| Compound | Space group | Case | Theory | Remark | Result | experiment |
|---|---|---|---|---|---|---|
| SrZnO2 | Pnma | - | r2SCAN+D3(BJ) | - | computed smallest direct gap 2.825 eV | SrZnO2 (Pnma): band gap 3.95 eV (nanostructure, optical absorption edge) |
| NbAu4 | I4/m | - | HISS | - | computed band gap 0.00 eV | - |
| Pb4ZnSe2Te3 | R3m | on the lattice of Pb4CdSe2Te3 | HSE | - | computed smallest direct gap 1.162 eV | - |
| FrCs2I3Br6 | C2/m | - | r2SCAN+D4 | - | electron effective mass 0.83 electron masses | - |
| InAl4PAs4 | R3m | - | PET-OMat-S+D3(BJ) (machine-learned potential) | - | elastic constant C44 31.62 GPa; Poisson's ratio (Hill average) 0.281; Vickers hardness (empirical estimate) 5.502 GPa; longitudinal speed of sound in a polycrystal 5.502 km/s; transverse speed of sound in a polycrystal 3.038 km/s; elastic Debye temperature 353.0 K | - |
| Al3AsSb2 | I-4m2 | +3% uniaxial strain along [001] | GGA-PBEsol | - | energy relative to the unstrained cell 4.401 meV/atom; uniaxial stress, positive in tension 1.816 GPa | - |
| wolframite-type zinc molybdate | - | +3% uniaxial strain along [001] | HSE | - | computed smallest direct gap 3.720 eV; energy relative to the unstrained cell 5.767 meV/atom; uniaxial stress, positive in tension 5.559 GPa | unstrained ZnMoO4 (P2/c): band gap 3.17 eV (powder, diffuse reflectance) |
| HgZn3S3Se | R3m | - | BEEF-vdW | - | hole mass (harmonic mean over directions) 0.310 m_e; shear modulus (Hill average) 23.74 GPa; Young's modulus (Hill average) 62.47 GPa; elastic constant C11 90.82 GPa; elastic constant C12 38.50 GPa | - |
| Mg2CdZn2S5 | I-4m2 | +3% biaxial strain in the (001) plane, other dimensions held | GGA-PBEsol | - | lowest optical phonon at the zone centre (negative if imaginary) 49.87 cm⁻¹; mean electronic relative permittivity 5.286; long-wavelength refractive index (mean over directions) 2.299; birefringence (extraordinary less ordinary index) -0.041 | - |
| Ta2WVC4 | Amm2 | - | r2SCAN+SOC | - | volume 10.7 Å³ per atom | - |
| LaHfAs | P4/nmm | - | HSE | - | formation energy -1.03 eV per atom | - |
| Al3InPAs3 | Cm | - | GGA-PBEsol | - | volume 18.6 Å³ per atom | - |
| RbAlSiO4 | I-4 | on the lattice of KAlSiO4 | RS-DDH | - | computed band gap 8.67 eV | - |
| calcium metavanadate | C2/m | -4.5% biaxial strain in the (001) plane, other dimensions held | r²SCAN | - | mean distance to the nearest neighbour 1.757 Å; shortest distance from O to its first shell of neighbours 1.617 Å; longest distance from O to its first shell of neighbours 2.028 Å | - |
| ZrNbSe4 | P2/m | - | rVV10 | - | volume 24.2 Å³ per atom | - |
| MgTiCuPt | F-43m | - | r²SCAN | - | density of states within about 0.2 eV of the Fermi level 0.737 states/eV per atom; mean Fermi velocity 3.433 10⁵ m/s; Drude plasma energy (mean over directions) 4.097 eV; resistivity times mean free path, ρλ (mean over directions) 10.77 10⁻¹⁶ Ω m² | - |
| K3Sc3TeSe5 | Cm | - | r²SCAN | - | static dielectric constant 13.9 | - |
| CrB-type molybdenum monoboride | - | -0.5% biaxial strain in the (010) plane | LAK | - | density of states within about 0.2 eV of the Fermi level 0.431 states/eV per atom; mean Fermi velocity 6.038 10⁵ m/s; energy relative to the unstrained cell 0.952 meV/atom; mean in-plane stress, positive in tension -2.771 GPa | - |
| CaNbOsGa | F-43m | - | GGA-PBEsol | - | electron effective mass 0.15 electron masses | - |
| Ga2PAs | P3m1 | - | PET-OMat-S (machine-learned potential) | - | volume 22.3 Å³ per atom | - |
| K2ScCl5 | P4/mmm | - | GGA-PBEsol | - | lowest optical phonon at the zone centre (negative if imaginary) -35.43 cm⁻¹; mean electronic relative permittivity 2.705; long-wavelength refractive index (mean over directions) 1.645; birefringence (extraordinary less ordinary index) 0.042 | - |
| O1-nickel dioxide | P-3m1 | +1.5% uniaxial strain along [1-100] | rev-vdW-DF2 | - | energy relative to the unstrained cell 2.011 meV/atom; uniaxial stress, positive in tension 4.555 GPa | - |
| Ag3BiSe4 | I-42m | - | PET-OMAD-S (machine-learned potential) | - | volume 27.3 Å³ per atom | - |
| Pd2CuAs | Fm-3m | - | r2SCAN-L | - | density of states within about 0.2 eV of the Fermi level 0.417 states/eV per atom; mean Fermi velocity 6.418 10⁵ m/s | - |
| YSc2InN4 | P4/mmm | - | GGA-PBEsol | - | formation energy -1.39 eV per atom | - |
| La3ZnN | P4/mmm | - | LDA | - | volume 22.7 Å³ per atom | - |
| delafossite silver aluminate | R-3m | - | HSE | - | computed smallest direct gap 4.188 eV | - |
| Mg3VO4 | P2/c | -1.2% biaxial strain in the (100) plane | HSE | - | longest distance from Mg to its first shell of neighbours 2.112 Å; strain normal to the (100) plane 0.612 % | - |
| Li2H4O2BrI | Pmm2 | -0.5% uniaxial strain along [001] | evGW@r2SCAN | - | computed smallest direct gap 7.239 eV | - |
| AgCuSc2S4 | I-42m | - | SOGGA11 | doubtful: it includes the strain energy of another functional's geometry | formation energy -1.02 eV per atom | - |
| Sc3CoAl3Ge2 | P-62m | +1.5% biaxial strain in the (10-10) plane | r2SCAN+rVV10 | - | density of states within about 0.2 eV of the Fermi level 0.298 states/eV per atom; energy relative to the unstrained cell 5.706 meV/atom; mean in-plane stress, positive in tension 3.506 GPa | - |
| Cs2Li3I5 | C2/m | - | GGA-PBEsol | - | transverse speed of sound in a polycrystal 1.216 km/s; elastic Debye temperature 120.9 K | - |